DFT-PBE gives tetragonal Ca<sub>4</sub>Ni<sub>3</sub>B<sub>4</sub>N<sub>4</sub> (space group P-42m, tetragonal) a V/N of 12.8 A^3/atom.

DFT-r2SCAN gives tetragonal Gd<sub>3</sub>Co<sub>4</sub>Zn<sub>2</sub>Si<sub>6</sub> (space group I4/mmm, tetragonal) a net spin moment of 0.59 μB/atom.

DFT-r2SCAN predicts that cubic V<sub>6</sub>GaSi (space group Pm-3, cubic) has an E<sub>f</sub> of -0.37 eV atom⁻¹.

When FeCr2S4 (Fd-3m) is measured, the volume is 17.85 Å³/atom (diffraction). r²SCAN+rVV10 predicts that FeCr2S4 (space group C2/m) has a V/N of 16.4 A^3/atom.